According to HSE06@PBE, Cs2AgYBr6 [Fm-3m] has a calculated band gap Eg of 4.6 eV.
At the GW (G0W0@PBE) level, cubic dicalcium germanide shows a calculated band gap Eg of 1.1 eV.
According to DFT (PBEsol), wurtzite GaN [P63mc] (-1% uniaxial strain along [0001]) has a calculated band gap Eg of 2.0 eV. Measurements on unstrained GaN (wurtzite, P63mc) find a band gap of 3.4 eV (at Γ).
According to SCAN, vacancy-ordered double perovskite cesium tin(IV) bromide [Fm-3m, No. 225] has a calculated band gap Eg of 1.8 eV.
At the HSE06@PBE level, wurtzite gallium(III) phosphide shows a calculated band gap Eg of 2.2 eV. In the lab, GaP (wurtzite, P63mc) shows a band gap of 2.13 eV (nanostructure, 4 K).
At the GW (G0W0@PBE) level, B2NP [P3m1, No. 156] (+1.5% biaxial strain in the (0001) plane) shows a calculated band gap Eg of 1.5 eV.
According to GW (G0W0@PBE), 2H-tin(IV) sulfide has a calculated band gap Eg of 2.0 eV. Measurements on SnS2 (P-3m1) find a band gap of 2.2 eV (n-type).
At the r2SCAN meta-GGA level, 2H-copper indium oxide [P6_3/mmc, No. 194] shows a calculated band gap Eg of 0.7 eV.
At the DFT (PBE) level, antifluorite disodium selenide shows a calculated band gap Eg of 2.0 eV.
At the DFT (PBEsol) level, zinc-blende boron monophosphide (+2.4% biaxial strain in the (001) plane) shows a calculated band gap Eg of 0.7 eV. In experiments on unstrained BP (F-43m), the band gap is 2.0 eV (300 K).
According to GFN1-xTB (tight binding), w-boron nitride [P6_3mc, No. 186] (+0.8% biaxial strain in the (11-20) plane) has a calculated band gap Eg of 9.4 eV. As measured, unstrained BN (hexagonal, P63/mmc) has a band gap of 6.4 eV (approximate).
At the GW (G0W0@PBE) level, zinc-blende BeS [F-43m] (+3% uniaxial strain along [111], other dimensions held) shows a calculated band gap Eg of 4.4 eV. When unstrained BeS (F-43m) is measured, the band gap is 5.5 eV.